Computed values

compound  space group  system  measured  theory  volume [A^3/atom]
cubic silicon(IV) oxide  Fd-3m, cubic  +2.4% axial strain in the [001] direction  unstrained SiO2 (Fd-3m): volume 15.04 Å³/atom (diffraction)  DFT (PBE)  17.7